formula, symmetry, system, observed, functional, calculated direct band gap [eV]
α-BFO, -, +1% uniaxial deformation along [0001], -, PBE+U, 2.297
GaIn₃P₄, "P4̄3m, #215", -, "In0.75Ga0.25P (P63mc): band gap 1.6 eV (nanostructure, 10 K, photoluminescence assigned to band-to-band emission)", GW (G₀W₀@PBE), 1.377
AlB7N6P2, Cm, at 1.5 GPa, -, PBE+D4, 0.927
Li₂AsPS₆, "Cm, #8", biaxially strained by +2% in the (100) plane, -, HSE06@PBE, 2.867
bismuth(III) telluride, -, 2D slab, -, GLLB-SC, 2.039
PtZrS₂Se₂, -, "2D slab, uniaxial Δa/a_0 = +4.5%, with a the shortest lattice vector", -, HSE06@PBE, 1.761
CuAgCl₂, "P3m1, #156", biaxially strained by +3.6% in the (0001) plane, -, DFT (LDA), 0.360
TlSe-type InGaSe2, I4/mcm, +0.75% biaxial strain in the (110) plane, -, DFT-HSE06, 0.352
SnSi₇, "Pmm2, #25", -, -, DFT-PBEsol, 0.282
zinc sulphide, "R3m, #160", at a pressure of 12 GPa, "ZnS (β, F-43m) at ambient pressure: band gap 3.6 eV (0 K)", DFT-PBEsol, 2.643
Ga₂Sc₃N₅, "I4/mmm, #139", -, -, HSE06+D3(BJ)-ATM, 1.312
Al₂Ga₂PAs₃, "Cm, #8", -1% uniaxial deformation along [100], -, DFT-PBEsol, 0.937
rutile stannic oxide, "P4₂/mnm, #136", biaxially strained by +1.5% in the (001) plane, unstrained SnO2 (P42/mnm): band gap 3.6 eV (bulk), PBE0, 2.945
1T-HfS2, P-3m1, -0.5% biaxial strain in the (0001) plane, -, GW (G₀W₀@PBE), 2.756
NiPS3, C2/m, -, "band gap 1.8 eV (monoclinic layered, single crystal, spectroscopic ellipsometry)", DFT (LDA), 0.618
antimony oxybromide, -, 2D slab, -, DFT-HSE06, 2.636